Computed values

WC run on AlN, sheet finished: computed min. direct gap = 3.705 eV
PET-MAD-S 1.6 (machine-learned potential) run on GePb3C4 [R3m, rhombohedral] (remark: without LO-TO splitting) finished: maximum zone-center phonon frequency (no LO-TO splitting) = 835 cm-1
PET-OMat-S (machine-learned potential) run on AgIn [P3m1, trigonal], ε_[0001] = -0.8%, uniaxial finished: V/N = 21.7 A^3/atom
DFT-PBE run on Li5TaO5 [C2/m, monoclinic] (remark: doubtful) finished: electron effective mass = 0.97 mₑ
GFN1-xTB (tight binding) run on Si7C4Ge3 [R3m, rhombohedral], under 6 GPa pressure finished: electronic density of states near the Fermi level (within about 0.4 eV) = 0.221 states/eV per atom
DFT (LDA) run on Cu3S4 [Fd-3m, cubic], same cell size and shape as Co3S4 finished: electronic density of states near the Fermi level (within about 0.4 eV) = 0.678 states/eV per atom
PW91 run on LiYTe2 [R-3m, rhombohedral], same cell size and shape as LiSbTe2 finished: computed band gap = 0.79 eV
DFT-r2SCAN run on tungsten(IV) sulfide (WS2), atomically thin sheet, uniaxial strain of +0.5% in the sheet plane, transverse to the shortest primitive vector finished: electron affinity = 4.06 eV
PW91 run on WMoC2 [Pmm2, orthorhombic], ε_[010] = +0.8%, uniaxial finished: computed band gap = 0.00 eV [expt.: unstrained WMoC2 (hexagonal, P-6m2): band gap = 0 eV (a metal, no gap)]
vdW-DF-cx run on MoGeSi [I4mm, tetragonal] (remark: doubtful: it includes the strain energy of another functional's geometry) finished: formation energy from the elements = -0.31 eV atom⁻¹
DFT-PBE run on Ca2SbF [R-3m] finished: computed band gap = 0.92 eV
WC run on HfSi [Cmcm] finished: V/N = 19.6 A^3/atom [expt.: HfSi (Pnma): volume = 16.97 Å³/atom (diffraction)]
DFT-PBEsol run on columbite titanium(IV) oxide, ε_[001] = +0.5%, uniaxial finished: elastic strain energy = 0.191 meV atom⁻¹, uniaxial stress (tension positive) = 1.327 GPa
DFT-PBEsol run on RuCo2PtAl4 [Cmmm, orthorhombic] finished: electronic density of states near the Fermi level (within about 0.2 eV) = 0.364 states/eV per atom
DFT-PBE run on La2RuAlO6 [P4/mmm, tetragonal], under 3 GPa pressure (remark: doubtful) finished: max. atomic spin moment ms = 0.470 μ_B
GFN1-xTB (tight binding) run on h-boron nitride [P63/mmc, hexagonal] finished: lowest zone-center optical phonon frequency (negative if imaginary) = 18.36 cm-1
DFT-PBE run on RhIr5Al6 [P4/mmm, tetragonal], same cell size and shape as RhCo5Al6 finished: electronic density of states near the Fermi level (within about 0.4 eV) = 0.183 states/eV per atom
PBE0 run on wurtzite CdTe [P63mc], +2.25% shear strain between [0001] and [1-100] finished: computed band gap = 1.94 eV [expt.: CdTe (P63mc): band gap = 1.47 eV (film, UV-Vis absorption)]
PBE0@PBE run on Cd3ZnTe4 [P3m1, trigonal] finished: computed min. direct gap = 2.241 eV
DFT-PBE run on Li8SrCdB4O12 [P2/m, monoclinic] finished: electron effective mass = 0.73 mₑ
DFT-PBE run on W3NbS4Te4 [P3m1, trigonal] (remark: doubtful) finished: electronic density of states near the Fermi level (within about 0.4 eV) = 0.259 states/eV per atom
Stillinger-Weber (force field) run on CdHgSeTe [Pmm2, orthorhombic] (remark: without LO-TO splitting) finished: maximum zone-center phonon frequency (no LO-TO splitting) = 232 cm-1
PET-OMat-S (machine-learned potential) run on Mn2Ir4HgGe [R-3m, rhombohedral], +1.5% isotropic strain within the (0001) plane finished: V/N = 15.2 A^3/atom
PET-OMat-S (machine-learned potential) run on Bi2VAsO8 [I-4, tetragonal] finished: bulk elastic modulus = 129 GPa